formula & space group & system & method & result & experimental value \\
\hline
Zn4S2SeTe & Pmm2 & - & GGA-PBE & computed electronic band gap 1.22 eV & - \\
pyrochlore Cd$_{2}$Sb$_{2}$O$_{7}$ & - & biaxially strained by -1% in the (001) plane & GGA-PBE & average volume per atom 12.8 Å³ per atom & - \\
MgZnO2 & P3m1 & +3% biaxial strain in the (0001) plane, other dimensions held & r²SCAN & ⟨ε$_{∞}$⟩ 3.553; isotropically averaged refractive index n(λ → ∞) 1.885 & - \\
layered hexagonal AlN & - & biaxially strained by -1.5% in the (10$\bar{1}$0) plane & GW (G₀W₀@PBE) & computed minimum direct band gap 4.930 eV & AlN (F-43m): smallest direct gap = 5.93 eV (film, spectroscopic ellipsometry) \\
rutile MoO$_{2}$ & P4$_{2}$/mnm & - & PW91 & density of states within about 0.2 eV of the Fermi energy 0.375 states/eV per atom; spin polarization near E$_{F}$ 45.28 %; largest local magnetic moment (spin contribution) 1.702 Bohr magnetons & - \\
NaCl-type KBr & - & - & r²SCAN & a-axis lattice constant 6.608 Å; crystallographic density D$_{x}$ 2.739 g/cm^3; mean NN distance 3.304 Å; shortest Br–neighbor distance in the first coordination shell 3.304 Å; longest Br–neighbour distance in the first coordination sphere 3.304 Å & a = 6.58 Å (rock-salt, powder X-ray diffraction), density = 2.75 g/cm³ (rocksalt) \\
ordered Ba$_{0.5}$Sr$_{0.5}$TiO$_{3}$ & R3m & - & GGA-PBEsol & static dielectric constant 136.1 & Ba0.5Sr0.5TiO3 (alloy, cubic, Pm-3m): static permittivity = 1182 (ceramic, 298 K, at 1 kHz, submicron grains) \\
Si2GeO6 & C2 & - & B3LYP & computed minimum direct band gap 7.235 eV & - \\
PbAs$_{2}$S$_{4}$ & Pnma & under uniaxial strain of -0.75% in the [001] direction & HSE06@PBE & computed minimum direct band gap 1.553 eV & - \\
TaSiC$_{2}$ & P3m1 & - & MS2 & density of states within about 0.4 eV of the Fermi energy 0.347 states/eV per atom & - \\
Al$_{3}$Ga$_{3}$As$_{5}$Sb & P3m1 & - & LDA & lowest optical phonon frequency at Γ (imaginary shown as negative) 36.37 1/cm & - \\
PtNbSe$_{4}$ & P2$_{1}$/m & - & r²SCAN & density of states within about 0.4 eV of the Fermi energy 0.382 states/eV per atom & - \\